Calculated properties

Formula; Space group; System; Theory; Remark; Highest optical phonon frequency at Γ [cm^-1]; experiment
orthorhombic ordered HgSe0.75S0.25; No. 38; at 3 GPa; MACE-MPA-0 (machine-learned potential); without LO-TO splitting; 241; -
tetragonal Mg4CsPAs2; No. 123; -; GGA-PBEsol; without LO-TO splitting; 318; -
tetragonal SnOsBe; No. 107; -; MACE-MPA-0 (machine-learned potential); without LO-TO splitting; 390; -
monoclinic NaHClBr; No. 8; -0.75% biaxial strain in the (100) plane; GGA-PBEsol; without LO-TO splitting; 1200; -
SbS; P-3m1; +0.75% shear strain between [11-20] and [0001]; rVV10; without LO-TO splitting; 256; -
trigonal Mn2ZrO6; No. 162; -; r²SCAN; "not the ground state; without LO-TO splitting"; 767; -
MoAu3; Pmmn; -; r²SCAN; "doubtful; without LO-TO splitting"; 172; -
ZnS; P3m1; +0.8% biaxial strain in the (0001) plane; GGA-PBEsol; without LO-TO splitting; 335; unstrained ZnS (F-43m): highest zone-centre phonon 277 cm⁻¹ (Raman scattering at room temperature)
RuCo2Ga3; P4/mmm; -; HSE; without LO-TO splitting; 271; -
monoclinic ZrTe2S6; No. 12; -1% biaxial strain in the (001) plane; PET-OMat-S+D3(BJ) (machine-learned potential); without LO-TO splitting; 312; -
rhombohedral PtCoSi4; No. 166; -; PET-OMat-S (machine-learned potential); without LO-TO splitting; 376; -
Cs2Li3At5; C2/m; +3.6% biaxial strain in the (100) plane; r²SCAN; without LO-TO splitting; 271; -
rhombohedral ordered Ga0.75Al0.25As0.75Sb0.25; No. 160; -; PET-OMat-S (machine-learned potential); without LO-TO splitting; 325; -
trigonal ordered PtS0.6SeTe0.4; No. 156; at 6 GPa; rVV10; without LO-TO splitting; 297; -
trigonal GaPd3Mg2; No. 164; -; PET-OMat-S (machine-learned potential); without LO-TO splitting; 281; -
orthorhombic W5Ta; No. 65; -3.6% uniaxial strain along [001]; GGA-PBEsol; without LO-TO splitting; 239; -